HSE gives Li₁₂Mo₆O₂₃Se (P1) a theoretical energy band gap of 4.07 eV.
DD-r2SCANH with spin-orbit coupling predicts that O₁₁Ti₄W (P2₁/m) has a theoretical energy band gap of 3.21 eV.
HSE06+D3 gives Cd₅ClHS₅ (Pmn2₁) a theoretical energy band gap of 2.42 eV.
r2SCAN+rVV10 gives AgP₂S₆Ti (C2) a theoretical energy band gap of 0.74 eV.
HSE predicts that O₁₂Sb₅Y₃ (P4mm) has a theoretical energy band gap of 0.17 eV.
HSE gives ordered K₀.₅Li₀.₅BaOF₂ (Cmc2₁) a theoretical energy band gap of 4.45 eV.
HSE predicts that BiLiMoO₆Sr (R3) has a theoretical energy band gap of 3.08 eV.
HSE gives F₄Lu₂O (Pmc2₁) a theoretical energy band gap of 7.36 eV.
HSE predicts that Ga₇Ge₃N₁₃Zn₃ (P6₃) has a theoretical energy band gap of 2.69 eV.
r²SCAN gives BaNi₂P₄ (I4/mmm) a theoretical energy band gap of 0.00 eV.
HSE predicts that BaLiS₃Sc (Cmcm) has a theoretical energy band gap of 2.41 eV.
HSE06 with spin-orbit coupling gives ordered Hg₀.₂Zn₀.₈Te₀.₂Se₀.₈ (Imm2) a theoretical energy band gap of 1.02 eV.
r2SCAN+rVV10 gives ordered In₀.₇₅Al₀.₂₅Se (I4̄2m) a theoretical energy band gap of 0.14 eV.
B3LYP gives Ba15LaAcSn15O48 (P1) a theoretical energy band gap of 2.94 eV.
an optimally tuned hybrid gives chalcopyrite beryllium silicon nitride (I4̄2d) a theoretical energy band gap of 5.71 eV.
HSE predicts that PbBi5O7(NO3)4F (P1) has a theoretical energy band gap of 2.50 eV.
HSE predicts that ordered Sn₀.₅Ge₀.₅Te (R3m) has a theoretical energy band gap of 0.57 eV.
r²SCAN predicts that Ag₂O₇Ru₂ (C2/c) has a theoretical energy band gap of 0.00 eV.
HSE gives lanthanum yttriate (LaYO₃) (R3̄) a theoretical energy band gap of 5.02 eV.
HSE predicts that Li₂Na₄RhSb₄ (P4/mnc) has a theoretical energy band gap of 0.00 eV.
r2SCANh predicts that AuGa15As15I (Pm) has a theoretical energy band gap of 0.92 eV.
HSE gives AgAu₂LiO₆Ti₂ (C2) a theoretical energy band gap of 1.98 eV.
GW (G₀W₀@r2SCAN) gives KLa₂SbTe₂ (P3̄m1) (start: r²SCAN) a theoretical energy band gap of 1.14 eV.
HSE predicts that C₂N₂Se (Cmce) has a theoretical energy band gap of 4.84 eV.
When OsSi (P213) is measured, the band gap is 0.34 eV (direct). HSE predicts that B20 osmium monosilicide has a theoretical energy band gap of 1.14 eV.
When BaNb2O6 (C2221) is measured, the band gap is 3.84 eV (powder, diffuse reflectance). HSE gives barium metaniobate (BaNb₂O₆) (C2/m) a theoretical energy band gap of 5.00 eV.
r2SCAN+U predicts that Cu3WO6 (Pa-3) has a theoretical energy band gap of 1.98 eV.
DD-RSH-CAM with spin-orbit coupling predicts that InSe2 (C2/m) has a theoretical energy band gap of 1.02 eV.
DD-r2SCANH with spin-orbit coupling predicts that GeSiSe3 (C2/m) has a theoretical energy band gap of 1.85 eV.
HSE gives barium monotelluride (BaTe) (P6₃/mmc) a theoretical energy band gap of 2.15 eV.
r2SCAN+rVV10 predicts that Cs8ThPt6 (R-3) has a theoretical energy band gap of 1.11 eV.
HSE gives AgInTeSe (I212121) a theoretical energy band gap of 0.95 eV.